Calculations on a sheet of PbSnCl4 (on the lattice of PbSnBr4) with HSE06@PBE yield a calculated energy gap of 3.31 eV. Calculations on tetragonal Cu2InAlSe4 (space group I-4) with PBE+D3 yield a calculated energy gap of 0.19 eV. With optB88-vdW, we obtain for rhombohedral Co3NiSi4 (space group R3) (fixed Co3PtSi4 cell) a calculated energy gap of 0.00 eV. Calculations on Cu3AsS4 (space group Pmn21) (+1.6% biaxial strain in the (001) plane) with PBEsol0 yield a calculated energy gap of 1.60 eV. In the lab, unstrained Cu3AsS4 (Pmn21) shows a band gap of 1.24 eV.